Computed values

- MoNb6Pd (space group #139): DFT-PBEsol density of states within about 0.2 eV of the Fermi level 0.778 states/eV per atom, shear modulus (Hill average) 65.42 GPa, Young's modulus (Hill average) 177.2 GPa, elastic constant C11 299.8 GPa, elastic constant C12 165.8 GPa, elastic constant C13 149.1 GPa
- In2Ga3Sb5 (space group #160): PET-OMAD-S (machine-learned potential) lowest optical phonon at the zone centre (negative if imaginary) 26.94 cm⁻¹, mean lattice thermal conductivity at 300 K 8.010 W/(m K), lattice thermal conductivity across the c axis at 300 K 8.853 W/(m K), mean lattice thermal conductivity at 300 K with a single isotope of each element 8.079 W/(m K)
- RbK2LaBr6 (space group #146), ε_biax = +1% in the (0001) plane: r2SCAN+D3(BJ) theoretical band gap 4.55 eV
- AuSbO4 (space group #82): MACE-MPA-0 (machine-learned potential) (remark: doubtful: it relaxed to a cell whose proportions differ from the given one's by over 8%) energy of formation -0.77 eV per atom
- RuSn2 (space group #140): r2SCAN+SOC energy of formation -0.09 eV per atom
- CuInGa4O8 (space group #216): MACE-MPA-0 (machine-learned potential) energy of formation -1.74 eV per atom
- chalcopyrite ZnSnAs2, under uniaxial strain of -0.8% in the [001] direction: DFT-PBEsol volume 25.0 Å³ per atom [measured: unstrained ZnSnAs2 (I-42d): volume = 25.04 Å³/atom (diffraction)]
- BaCdOSe (space group #186): DFT-r2SCAN mean electron mass 0.22 electron masses
- Ga2Se2Te (space group #166): MGGAC density of states within about 0.2 eV of the Fermi level 0.218 states/eV per atom
- V3N (space group #182), at the lattice parameters of Fe3N: optB86b-vdW density of states within about 0.2 eV of the Fermi level 1.133 states/eV per atom
- Ir10CoNi (space group #139): DFT-HSE06 (remark: doubtful) energy of mixing from Ir5Ni and Ir5Co in the P4/mmm structure -25.76 meV/atom
- MoVN (space group #156): WC theoretical band gap 0.00 eV
- GaPSSe3 (space group #1), ε_biax = +0.5% in the (001) plane: DFT-r2SCAN (remark: without LO-TO splitting) top optical phonon 507 cm⁻¹
- Ti4TaNbMo6 (space group #8): PET-OMat-S (machine-learned potential) transverse speed of sound in a polycrystal 2.350 km/s, elastic Debye temperature 311.1 K
- CaZnAl6 (space group #123): DFT-r2SCAN volume 19.7 Å³ per atom
- AsO2 (space group Im-3m): r2SCAN+D3(BJ) density 5.298 g/cm³, mean distance to the nearest neighbour 1.826 Å, mean distance from the As site to its 2 nearest neighbours 1.826 Å
- Cd2MgSTe2 (space group #44): GW (G0W0 from HSE06) theoretical band gap 2.10 eV
- Bi2STeCl2 (space group #156), under uniaxial strain of +1% in the [0001] direction: HSE06+D3 lattice constant a 4.132 Å, lattice constant c 12.77 Å, density 5.706 g/cm³, mean distance to the nearest neighbour 2.872 Å, shortest distance from S to its first shell of neighbours 2.728 Å, longest distance from S to its first shell of neighbours 2.728 Å
- KLiGeF6 (space group #149): DFT-PBEsol shear modulus (Hill average) 14.68 GPa, Young's modulus (Hill average) 37.73 GPa, elastic constant C11 55.09 GPa, elastic constant C12 22.03 GPa, elastic constant C13 17.69 GPa
- Mg5PdIn (space group #123): r2SCAN-L energy of formation -0.27 eV per atom
- MgCd2S2Se (space group #44): vdW-DF2 volume 27.8 Å³ per atom
- AgAu (space group Pmma): DFT (LDA) density of states within about 0.2 eV of the Fermi level 0.249 states/eV per atom, mean Fermi velocity 12.05 10⁵ m/s
- Ga2ZnGeN4 (space group #82): DFT-PBEsol volume 11.3 Å³ per atom
- SnGe7Si4 (space group #1), ε_biax = +1.6% in the (001) plane: HISS+SOC theoretical band gap 0.84 eV